Cu<sub>4</sub>P (#121) by r2SCAN meta-GGA → occupation n_3d per Cu atom 9.7, copper 3d band centre (filled states only, Fermi level at zero) -3.71 eV, occupation n_3p per P atom 4.2, phosphorus 3p band centre (filled states only, Fermi level at zero) -5.57 eV
LaAuZn4 (Cmcm) by r2SCAN meta-GGA → La-site V<sub>zz</sub> -10.3 ×10²¹ V/m², η of the EFG at La 0.47, magnitude of e²qQ/h at the La site 51.2 MHz, max. NQR freq. (La) 10.7 MHz
BBrMg<sub>2</sub>N<sub>2</sub> (#15) by r2SCAN meta-GGA → elastic stiffness constant C<sub>44</sub> 34.7 GPa, elastic stiffness constant C<sub>55</sub> 24.6 GPa, elastic stiffness constant C<sub>66</sub> 26.7 GPa, elastic stiffness constant C<sub>15</sub> 19.0 GPa, elastic stiffness constant C<sub>25</sub> -0.4 GPa, elastic stiffness constant C<sub>35</sub> -9.0 GPa
Dy2AuAl6Si4 (R-3m) by r2SCAN meta-GGA → ε<sub>2</sub> at 0.5 eV excluding the intraband (Drude) term 18, ε<sub>2</sub> at 0.75 eV excluding the intraband (Drude) term 20, ε<sub>2</sub> at 1 eV excluding the intraband (Drude) term 15, ε<sub>2</sub> at 1.25 eV excluding the intraband (Drude) term 13, ε<sub>2</sub> at 1.5 eV excluding the intraband (Drude) term 17, ε<sub>2</sub> at 2 eV excluding the intraband (Drude) term 21
15R-SZn (#160) by HSE06 hybrid DFT → calculated band gap E<sub>g</sub> 3.40 eV; vs measured: SZn (sphalerite, F-43m): band gap 3.6 eV (at Γ)
CoFeS<sub>3</sub> (#36) by r2SCAN meta-GGA → maximum spin moment within an atomic sphere 0.95 μ_B, relative energy of the lowest-lying non-altermagnetic spin structure (lowest altermagnet taken as zero) -31 meV per magnetic atom
BaSrCa2Au4 (R-3m) by r2SCAN meta-GGA → density of states at the Fermi level with spin-orbit coupling 0.50 per eV per atom
CsLi<sub>2</sub>P (#166) by r²SCAN+rVV10 shifted to the HSE06 gap → static refractive index n(0) 2.32, electronic dielectric constant 5.40, RI at 589 nm 2.69, Δn(λ → ∞) 0.144, birefringence at 589 nm 0.338, optical absorption edge at 1 μm⁻¹ (direct transitions only) 1.88 eV
Au<sub>2</sub>CaGaGe (#129) by r2SCAN meta-GGA → electronic DOS at the Fermi energy 0.41 per eV per atom
AlFe (#74) by r2SCAN meta-GGA → average volume per atom 12.8 Å³ per atom; vs measured: AlFe (Pm-3m): volume 12.32 Å³/atom (diffraction)
BaCs<sub>2</sub>O<sub>12</sub>Os<sub>3</sub> (#166) by r2SCAN meta-GGA → electronic DOS at the Fermi energy 0.13 per eV per atom
CdF<sub>8</sub>Mn<sub>2</sub>Sr (#65) by r²SCAN+U → spacing between the uppermost valence band and the next one of like spin 0.10 eV
C<sub>14</sub>H<sub>8</sub>CuN<sub>4</sub>S<sub>2</sub> (#15) by r²SCAN+rVV10 → magnitude of e²qQ/h at the S site 34.8 MHz, max. NQR freq. (S) 17.4 MHz
Nb3IrN (Cmcm), 193Ir Mössbauer spectrum by r2SCAN meta-GGA → iridium isomer shift referenced to metallic iridium 1.57 mm/s
ordered LaIn<sub>0.5</sub>Ga<sub>1.5</sub> (#69) by r2SCAN meta-GGA → colour parameter L* 72, CIE a* 2, CIELAB b* -4, CIE 1976 a,b chroma 4
GeHf<sub>4</sub>Sb<sub>7</sub> (#6) by r2SCAN meta-GGA → occupation n_5d per Hf atom 3.2, hafnium 5d band centre (filled states only, Fermi level at zero) -2.63 eV, occupation n_4s per Ge atom 1.5, germanium 4s band centre (filled states only, Fermi level at zero) -8.41 eV, occupation n_4p per Ge atom 2.8, germanium 4p band centre (filled states only, Fermi level at zero) -3.40 eV
Al<sub>2</sub>Cu<sub>2</sub>Hf<sub>2</sub>NiPd (#115) by r2SCAN meta-GGA → average QTAIM charge of Hf 1.56 e, average QTAIM charge of Ni -1.50 e, average QTAIM charge of Pd -1.88 e, average QTAIM charge of Cu -0.97 e, average QTAIM charge of Al 1.09 e
Mg<sub>5</sub>N<sub>5</sub>Np (#12) by r2SCAN meta-GGA → electron band mass 3.50 m₀
AsBrCd (#11) by r²SCAN+rVV10 → enthalpy of formation -0.51 eV atom⁻¹
Ir<sub>5</sub>Ni (#8) by r2SCAN meta-GGA → maximum spin moment within an atomic sphere 0.76 μ_B
Fe<sub>4</sub>V<sub>15</sub>W (#123) by r²SCAN+SOC → magnetocrystalline anisotropy constant -0.48 MJ/m³, magnetocrystalline anisotropy (MCA) -0.055 meV per magnetic atom
Cu<sub>6</sub>FeO<sub>8</sub> (#225) by r²SCAN+U → colour parameter L* 57, CIE a* -4, CIELAB b* 3, CIE 1976 a,b chroma 5
O<sub>13</sub>P<sub>4</sub>Pb<sub>3</sub> (#2) by r2SCAN meta-GGA → energy separation ΔE to the next valence band 0.00 eV
Ba<sub>2</sub>P<sub>2</sub>Pt (#12) by r²SCAN+rVV10 → ε<sub>2</sub> at 0.5 eV excluding the intraband (Drude) term 14, ε<sub>2</sub> at 0.75 eV excluding the intraband (Drude) term 12, ε<sub>2</sub> at 1 eV excluding the intraband (Drude) term 11, ε<sub>2</sub> at 1.25 eV excluding the intraband (Drude) term 9.8, ε<sub>2</sub> at 1.5 eV excluding the intraband (Drude) term 15, ε<sub>2</sub> at 2 eV excluding the intraband (Drude) term 7.6